DFT results

compound	symmetry	case	method	remark	result	observed
caesium hexachloroplumbate(IV)	Fm-3m, No. 225	-	r2SCAN+rVV10	-	volume 30.9 Å³ per atom	volume 31.38 Å³/atom (diffraction)
KPt	P6₃/mmc, No. 194	-	DFT (PBE)	-	density 6.03 g/cm³; cohesive energy 3.22 eV/atom; states at Fermi level 0.50 per eV per atom	-
GaP containing 4×10¹³ C atoms/cm³ and strained by +0.5%	-	-	effective-mass theory with HSE06 parameters and dopant level	the next with an even envelope	splitting to the next level 28.9 meV	-
K₂Tl₁₀U₃O₁₅	Cm, No. 8	N substitutional on O	r2SCAN, against HSE06's band edges	-	defect's donor level, below the conduction-band bottom 2.08 eV; dopant acceptor level above the valence-band top 0.85 eV; defect's deepest level, from the nearer band edge 0.85 eV	-
molybdic anhydride-II	P2₁/m, No. 11	-	r2SCAN+rVV10	-	density 4.84 g/cm³; energy above competing phases 24 meV/atom; cohesive energy 5.71 eV/atom	MoO3 (orthorhombic layer structure, Pbnm, Pnma): density 4.709 g/cm³ (298 K, from lattice parameters); MoO3 (rhombic, Pnma): cohesive energy 5.5367 eV per atom (0 K)
Ga3InP3As on GaAs at −1% strain, cation first	-	-	VASP (PBE)	positive if it keeps its carrier in the second material	valence band offset 0.315 eV; conduction band offset 0.144 eV	-
TlCuIn₂Se₄	R3m, No. 160	-	r2SCAN meta-GGA	-	volume 25.1 Å³ per atom	-
HfV₂Ga₄	I4/mmm, No. 139	-	r2SCAN meta-GGA	-	bulk modulus 149 GPa	-
AcAlO₃	Pm-3m, No. 221	(211) face, against: InP	band alignment (HSE06, as a correction to r2SCAN)	-	barrier for electrons from InP by HSE06 2.74 eV; barrier for holes from InP by HSE06 1.49 eV; limiting barrier from InP by HSE06 1.49 eV	-
Ca₂AuSi	C2/m, No. 12	-	r2SCAN meta-GGA	-	energy of formation -0.69 eV per atom	-
BaCuBi	P63/mmc	-	r2SCAN+rVV10	-	net moment 0.00 μB per atom	-
charge-neutral OV in 3C-SiC with germanium in the cap position and carbon in the back position at an applied strain of (−2, −2, +2)%	-	-	VASP (PBE)	-	zero-field splitting D 2331 MHz; rhombic splitting E 390 MHz; contact coupling a of ¹³C at C1 45.1 MHz; dipolar coupling b of ¹³C at C1 28.0 MHz	-